formula & symmetry & case & experiment & theory & remark & result \\
\hline
monoclinic ordered Sc$_{0.25}$Al$_{0.75}$N & Cm & - & - & LDA & - & hole eff. mass (directional harmonic avg.) 2.807 m0 \\
PdPtTe2 & Pmmm & +3% uniaxial strain along [001] & - & SCAN & - & calculated E$_{gap}$ 0.00 eV \\
rhombohedral chromium(III) bromide & R$\bar{3}$ & -0.5% uniaxial strain along [1-100] & unstrained CrBr3 (R-3): saturation moment per atom 0.75 μB & WC & - & magnetic moment per atom 0.75 μB/atom \\
tetragonal HgLiNaTe$_2$ & P$\bar{4}$m2 & - & - & PBEsol & - & elastic stiffness constant C$_{13}$ 23.50 GPa; elastic stiffness constant C$_{33}$ 46.83 GPa; elastic stiffness constant C$_{44}$ 10.66 GPa; Poisson's ratio ν$_H$ in the Hill approximation 0.331; longitudinal wave velocity of the polycrystalline aggregate 2.906 km s⁻¹; transverse acoustic velocity v$_T$ in polycrystalline form 1.461 km s⁻¹ \\
monoclinic NiCoRu$_2$Si$_8$ & P2/m & - & - & LDA & - & E$_f$ -0.44 eV/atom \\
hexagonal Sn$_4$Co$_6$YLa & P6/mmm & - & - & vdW-DF2 & - & volume per atom 19.7 Å³ per atom \\
tetragonal silver zinc tin sulfide & I$\bar{4}$2m & - & - & PBE & without LO-TO splitting & highest phonon wavenumber at q = 0 (without LO–TO splitting) 315 cm^-1 \\
rutile manganese difluoride & P4$_2$/mnm & - & band gap 9.0 eV (rutile), ordered moment 5 μB (rutile, for Mn) & HSE06 & - & calculated minimum vertical band gap 4.897 eV; maximum local spin moment 4.648 μB \\
SnGe5Si2 & R3m & at 3 GPa & - & PBE & - & a-axis length 4.039 Å; lattice parameter c 39.61 Å; mass density 4.790 g/cc; avg. NN distance r$_{NN}$ 2.434 Å; minimum first-shell distance around Ge 2.448 Å; largest Ge–ligand distance in the first coordination shell 2.635 Å \\
rhombohedral strontium hafnate & R3m & - & SrHfO3 (Pnma): band gap 6.1 eV (film, spectroscopic ellipsometry) & PBE & - & calculated minimum vertical band gap 4.247 eV \\
cubic Ga$_4$Mn & Im$\bar{3}$m & +1.2% biaxial strain in the (001) plane & unstrained Ga4Mn (cubic PtHg4 type, Im-3m): ordered moment 0.8 μB (for Mn, 1.5 K, neutron powder diffraction) & PBEsol & - & maximum local spin moment 1.102 μB; E(ε) − E(0) 2.909 meV atom⁻¹; ⟨σ$_∥$⟩ (tension positive) 2.288 GPa \\
cubic antimony & Pm$\bar{3}$m & at 2 GPa & Sb (Pm-3m) at ambient pressure: a = 3.16 Å (diffraction); Sb (α (rhombohedral), R-3m) at ambient pressure: density 6.697 g/cm³ (299 K) & PBEsol & - & a-axis length 3.032 Å; mass density 7.254 g/cc; avg. NN distance r$_{NN}$ 3.032 Å; minimum first-shell distance around Sb 3.032 Å; largest Sb–ligand distance in the first coordination shell 3.032 Å; volumetric strain -3.047 % \\
Ga2SiTe & P3m1 & +2% biaxial strain in the (0001) plane, other dimensions held & - & r2SCAN+rVV10 & - & E(ε) − E(0) 9.208 meV atom⁻¹; ⟨σ$_∥$⟩ (tension positive) 2.833 GPa \\
hexagonal ordered WSe$_{1.5}$Te$_{0.5}$ & P$\bar{6}$m2 & P3m1 order with 15% unlike pairs & - & PET-OMat-S+D3(BJ) (machine-learned potential) & - & volume per atom 21.0 Å³ per atom \\
rhombohedral MgPbS$_2$ & R$\bar{3}$m & - & - & LDA & - & volume per atom 21.2 Å³ per atom \\
monoclinic molybdenum ditelluride & P2$_1$/m & +3% biaxial strain in the (001) plane & - & LDA & - & N(E) within ~0.4 eV of E$_F$ 0.398 states/eV per atom; E(ε) − E(0) 20.45 meV atom⁻¹; ⟨σ$_∥$⟩ (tension positive) 4.316 GPa \\